Benchmark for C4H18Cl6Hg3N2O2S2 (P-1)

Volume: experiment: 12.81 Å³/atom (193 K, diffraction) | calculated: r2SCAN+rVV10 12.43 Å³/atom